First-principles data

formula  space group  case  theory  remark  result  experimental value
tetragonal ScSiGeTaO₈  #119  (001) plane strained biaxially by +1.6%  r2SCAN  -  mean atomic volume 11.1 Å³/atom  -
tetragonal intermetallic TaZnIn₂  #123  -  PBEsol  -  D(E) averaged from about 0.2 eV below to about 0.2 eV above E_F 0.629 states/eV per atom; mean magnitude of the group velocity on the Fermi surface 5.085 10⁵ m/s  -
monoclinic NaLiMnS₂ (sodium lithium manganese sulfide)  #8  -  HSE06  -  calculated energy gap 3.59 eV  -
orthorhombic K₂O (potassium oxide)  #62  -  DD-PBE0  -  calculated lowest direct bandgap 4.801 eV; median of the energy distribution of optical transitions 10.21 eV  -
Rn  Fm-3m  -  HSE03  -  calculated energy gap 5.84 eV  -
orthorhombic intermetallic Nb₂V₃Ru₃  #65  -  PET-OMat-S (machine-learned potential)  -  mean atomic volume 14.8 Å³/atom  -
C4H12Si  Pnma  -  r²SCAN+D4  -  directional harmonic mean hole mass ⟨1/m_h*⟩⁻¹ 2.237 mₑ  -
Ca2AuO2Cl  R-3m  +1% biaxial strain in the (0001) plane  r2SCAN  -  calculated lowest direct bandgap 3.263 eV  -
tetragonal ScNbO₄ (scandium niobium oxide)  #115  fixed YNbO₄ cell  WC  doubtful  directional harmonic mean hole mass ⟨1/m_h*⟩⁻¹ 1.764 mₑ  -
Hf2ZrGeS8  Cmmm  -  SevenNet-l3i5 (machine-learned potential)  without LO-TO splitting  maximum zone-center phonon frequency (no LO-TO splitting) 383 cm-1  -
Pt4AuNi5  P4/mmm  spins ferromagnetic  HSE06  -  D(E) averaged from about 0.4 eV below to about 0.4 eV above E_F 0.353 states/eV per atom; spin polarization ratio near the Fermi energy -42.67 %; highest spin moment of any atom 1.263 Bohr magnetons  -
tetragonal Sc₂MnAgC (scandium manganese silver carbide)  #123  -  LDA  not the ground state; doubtful  formation energy per atom -0.36 eV/atom  -
orthorhombic intermetallic Ag₂Al  #65  ε_[010] = -1%, uniaxial  r2SCAN  -  distance from aluminum to the furthest atom in its first coordination sphere 2.961 Å; average transverse strain 0.373 %  -
Mn3Si  Fm-3m  -  PBEsol  doubtful  mean atomic volume 10.8 Å³/atom  volume 11.71 Å³/atom (diffraction)
Na4HF3  Pm-3m  -  PET-MAD-S 1.6 (machine-learned potential)  -  formation energy per atom -2.30 eV/atom  -
tetragonal Pb₄SnS₄Te  #107  +1% [100] uniaxial strain, lateral dimensions fixed  PET-OMAD-S (machine-learned potential)  -  strain-induced change in total energy 0.632 meV/atom; uniaxial stress (+ tensile, − compressive) 0.712 GPa  -
monoclinic SnZnO₂ (tin zinc oxide)  #11  -  MACE-MPA-0+D3(BJ) (machine-learned potential)  -  mean atomic volume 14.5 Å³/atom  -
hexagonal Ta₃Ru₃GeSi₂  #189  -  SevenNet-0 (machine-learned potential)  -  polycrystalline shear modulus in the Voigt-Reuss-Hill approximation 31.82 GPa; Hill-averaged Young's modulus 91.20 GPa; elastic stiffness c11 274.7 GPa; elastic stiffness c12 198.4 GPa; elastic stiffness c13 213.3 GPa; elastic stiffness c33 249.1 GPa  -
monoclinic Mg₂SnGeO₆  #12  -  RPA@r²SCAN  -  formation energy per atom -2.25 eV/atom  -
Co3Ag4Cu  P2/m  +0.5% biaxial strain in the (001) plane  EAM (force field)  -  strain-induced change in total energy 0.544 meV/atom; mean in-plane normal stress in the tension-positive convention 1.195 GPa  -
Ga5AlN4P2  R3  -  rMS-RPBEl  -  mean atomic volume 14.1 Å³/atom  -
monoclinic TaSn₂Pt₂Te₁₀ (tantalum tin platinum telluride)  #12  -  SCAN+rVV10  doubtful: it includes the strain energy of another functional's geometry  formation energy per atom -0.23 eV/atom  -
C6H10Br2HgN2S4  P-1  at 1.5 GPa  HSE06+D3  -  calculated lowest direct bandgap 4.042 eV  -
cubic Ca₃CoO (calcium cobalt oxide)  #221  parallel spins  PBEsol  -  mean atomic volume 20.4 Å³/atom  -